Simulation summary

BLYP+D3(BJ) run on Ga4Se3S [R3m] finished: volume = 23.8 Å³ per atom
DFT (PBE) run on A15 GaMo3, pressurized to 3 GPa finished: volume = 15.1 Å³ per atom [experiment: GaMo3 (Pm-3n) at ambient pressure: volume = 15.05 Å³/atom (2 K, diffraction)]
DFT (r2SCAN) run on InLi2 [Cmcm] finished: volume = 18.6 Å³ per atom
PBE+U run on V2Tl3ScO8 [P-3m1] finished: maximum spin magnetic moment on a single atom = 0.000 Bohr magnetons